Crystal; Space group; System; lab value; Functional; Result
HgInPdPt; Pmmm, orthorhombic; at 8 GPa; -; r²SCAN; mean atomic volume 16.8 Å3/atom
CdCu2SiTe4; Ama2, orthorhombic; -; -; HSE06; heat of formation -0.28 eV/atom
AlB2N3; Cm; at 4.5 GPa; -; LDA; theoretical lowest direct bandgap 2.966 eV
CoFe; R-3m, rhombohedral; -; CoFe (Pm-3m): volume 11.66 Å³/atom (diffraction); PBEsol; mean atomic volume 10.9 Å3/atom